Calculated properties

[HSE06@PBE] KF in Fm-3m, (110) surface, 9.4 Å film: IP = 7.41 eV [experiment: KF (Fm-3m): ionisation energy = 10.44 eV (photoelectric threshold)]
[DFT-PBEsol] Au (gold), (110)-oriented surface, slab thickness = 8.7 Å: work function φ = 5.08 eV [experiment: work function = 5.37 eV (fcc, (110) face)]
[PW91] ilmenite-type ZnSnO3 in R-3: calculated widest gap in the density of states around EF = 1.301 eV, calculated E_LUMO − E_HOMO = 1.301 eV [experiment: optical gap = 3.7 eV (at an unstated temperature, by optical absorption)]
[TPSS] ordered Si₀.₅Ge₀.₅O₂ in I4₁md, #109: calculated energy gap = 2.86 eV
[MS2] As₅Ga₃In₃Sb in Pm, #6 (remark: doubtful: it includes the strain energy of another functional's geometry): formation energy per atom = -0.22 eV/atom
[DFT (LDA)] 2H-SiC in P63mc: formation energy per atom = -0.25 eV/atom [experiment: SiC (β, cubic, F-43m): formation enthalpy = -65.3 kJ/mol (298 K)]
[DFT-r2SCAN] AgHKN in R3m, #160 (remark: doubtful: it includes the strain energy of another functional's geometry): E_mix (ref. K₂HN and Ag₂HN, both R3m) = -98.33 meV/atom
[DFT-PBE] Mg₂N₆Si₃Zn in Cm, #8, (010)-oriented surface, slab thickness = 9.2 Å: E_surf = 0.94 J/m²
[DFT-r2SCAN] Ge₄MnNb, thin film exposing the (100) face, t_film ≈ 8 Å, surface ∥ parent {001}_tet, Si replacing the outermost Ge: calculated energy gap = 0.00 eV
[PBE+D4] monoclinic sodium hydroxide, (010)-oriented surface, slab thickness = 15.2 Å (remark: doubtful: it includes the strain energy of another functional's geometry): E_surf = 0.47 J/m²
[DFT-PBEsol] FeNi2 in Pmmm, (110) surface, 8.1 Å film: net spin moment = 1.33 μ_B/atom
[DFT-PBEsol] CaF2-type cobalt disilicide, (311)-oriented surface, slab thickness = 8.0 Å: work function φ = 4.99 eV [experiment: CoSi2 (Fm-3m): work function = 4.77 eV (photoemission in ultrahigh vacuum)]
[optB86b-vdW] rock-salt cadmium oxide, (001)-oriented surface, slab thickness = 7.2 Å: electronic DOS in a window of about ±0.2 eV centered on the Fermi energy = 0.075 states/eV per atom
[HSE06@PBE] ordered AlSe₀.₅S₀.₅ in Pmn2₁, #31, (100)-oriented surface, slab thickness = 7.5 Å: IP = 5.70 eV
[DFT (LDA)] TiSi in Cmmm, (010) surface, 4.1 Å film: E_surf = 1.35 J/m²
[optB88-vdW] ordered Hf₀.₅Zr₀.₅S₂ in P2/m, #10: volume = 22.5 Å³ per atom